At the HSE level, Na₄CuI₅ (#166) shows a volume of 32 Å³ per atom.
At the GGA-PBEsol level, Mg₇CuO₈ (#166) shows a volume of 9 Å³ per atom.
According to r²SCAN, Sr2IrO4 (P2/m) has a volume of 17 Å³ per atom. In the lab, Sr2IrO4 (I41/acd) shows a volume of 13.89 Å³/atom (diffraction).
According to SevenNet-l3i5 (machine-learned potential), SbInO₃ (#62) has a volume of 14 Å³ per atom.
At the PET-OMat-S (machine-learned potential) level, Cu₃AsS₄ (#7) shows a volume of 19 Å³ per atom. As measured, Cu3AsS4 (Pmn21) has a volume of 18.46 Å³/atom (diffraction).
At the r²SCAN level, LaRuMnSi2 (I-4m2) shows a volume of 18 Å³ per atom.
At the HSE level, TaMnPtRh (#119) shows a volume of 15 Å³ per atom.
At the r2SCAN+rVV10+SOC level, Fr3RbCu4 (Pmmm) (-0.5% biaxial strain in the (001) plane) shows a volume of 37 Å³ per atom.
At the r2SCAN+SOC level, B2 CoGa (Pm-3m) shows a volume of 11 Å³ per atom. Experiment gives it a volume of 11.98 Å³/atom (diffraction).
At the r²SCAN level, Hf4WC2N3 (I4mm) shows a volume of 11 Å³ per atom.
According to BEEF-vdW, Co₇Ni (#225) has a volume of 11 Å³ per atom.
According to GGA-PBEsol, Sr₂SnO₄ (#138) ((001) plane strained biaxially by +3.6%) has a volume of 15 Å³ per atom.
According to HSE, Mg₇Tl (#187) has a volume of 23 Å³ per atom.
According to GGA-PBEsol, In₄SbAs₃Si₄S₄ (#160) has a volume of 24 Å³ per atom.
At the HSE06+D3 level, AsCl3 (R-3) (at 3 GPa) shows a volume of 25 Å³ per atom.
According to r2SCAN+D3(BJ)-ATM, C7H5N (Pc) has a volume of 10 Å³ per atom. Experimentally, it has a volume of 10.72 Å³/atom (135 K, diffraction).